Calculated properties

At the HSE12s+SOC level, Ba3SnS4 in #25 (at 2 GPa) shows an atomic volume of 29.7 Å³ per atom.
According to PET-MAD-S 1.6 (machine-learned potential), B2PAs in #115 (at 8 GPa) has an atomic volume of 12.0 Å³ per atom.
At the r2SCAN level, MgCdSeTe in #160 shows an atomic volume of 30.8 Å³ per atom.
According to LDA, ZnGaAsS in #160 (+1.5% biaxial strain in the (0001) plane) has an atomic volume of 21.0 Å³ per atom.
According to r2SCAN, W3Nb in #25 has an atomic volume of 16.6 Å³ per atom.
According to BEEF-vdW, NiAs-type IrSn in P63/mmc has an atomic volume of 20.2 Å³ per atom. Experimentally, IrSn (P63/mmc) has a volume of 19.05 Å³/atom (diffraction).
At the GFN1-xTB (tight binding) level, SnGeSi4 in Imm2 shows an atomic volume of 23.9 Å³ per atom.
At the MACE-MPA-0 (machine-learned potential) level, NbW4 in #87 shows an atomic volume of 16.4 Å³ per atom.
At the PET-OMat-S (machine-learned potential) level, SrPb2Br5Cl in #8 shows an atomic volume of 36.6 Å³ per atom.
According to PET-OMAD-S (machine-learned potential), Mg6ZnO7 in #139 (+0.8% biaxial strain in the (110) plane) has an atomic volume of 9.5 Å³ per atom.
According to r2SCAN+SOC, CaRu2C2 in #70 has an atomic volume of 13.4 Å³ per atom.
At the r2SCAN level, Rb3TaS2Se2 in #42 shows an atomic volume of 34.8 Å³ per atom.
At the PBEsol+D3(BJ) level, GaAl2NP2 in #44 (at 3 GPa) shows an atomic volume of 16.1 Å³ per atom.
According to MACE-MPA-0 (machine-learned potential), Ruddlesden–Popper K2SrTa2O7 has an atomic volume of 14.9 Å³ per atom. In the lab, it shows a volume of 14.42 Å³/atom (diffraction).
At the r2SCAN level, SnSi2 in #119 (+1% biaxial strain in the (001) plane) shows an atomic volume of 24.9 Å³ per atom.
At the LDA level, indium(I) bromide in #63 shows an atomic volume of 29.1 Å³ per atom. Experiment gives it a volume of 32.67 Å³/atom (diffraction).
At the LDA level, RbCaH2F in #123 shows an atomic volume of 16.7 Å³ per atom.
According to PBEsol+D3, InZnGaAl2 in #107 has an atomic volume of 18.4 Å³ per atom.
At the SevenNet-l3i5 (machine-learned potential) level, YCoSi in #129 shows an atomic volume of 17.6 Å³ per atom.
According to r2SCAN, Mg2Zn3O5 in I-4m2 has an atomic volume of 11.8 Å³ per atom.
According to PBEsol+D3(BJ), ordered Ga0.5Al0.5P in #160 has an atomic volume of 20.1 Å³ per atom.
At the Stillinger-Weber (force field) level, Hg2SSe in Pmm2 shows an atomic volume of 26.6 Å³ per atom.
According to HSE12s, MgYAu2Cd2 in #164 has an atomic volume of 21.5 Å³ per atom.
At the HSE06 level, GdAgGa2Al in I-4m2 shows an atomic volume of 19.4 Å³ per atom.
According to PET-MAD-S 1.6+D3(BJ) (machine-learned potential), K2CdThTeS3 in #6 has an atomic volume of 28.7 Å³ per atom.
At the SCAN level, PbSiGe6 in #82 shows an atomic volume of 24.3 Å³ per atom.
At the r2SCAN level, Lu4InGaN6 in P2/m shows an atomic volume of 12.6 Å³ per atom.
At the vdW-DF3-opt2 level, NaAgS in #194 shows an atomic volume of 20.2 Å³ per atom.
According to BEEF-vdW, CdI2-type zirconium ditelluride (+1% uniaxial strain along [11-20]) has an atomic volume of 32.3 Å³ per atom.
According to AM05, InGaAl4P2As4 in #8 (+3% biaxial strain in the (100) plane) has an atomic volume of 23.9 Å³ per atom.
According to PET-OMAD-S (machine-learned potential), ordered Hg0.25Mg0.75S in #115 has an atomic volume of 23.2 Å³ per atom.
At the PBEsol level, Co4Al4Si3Ge in #107 shows an atomic volume of 13.2 Å³ per atom.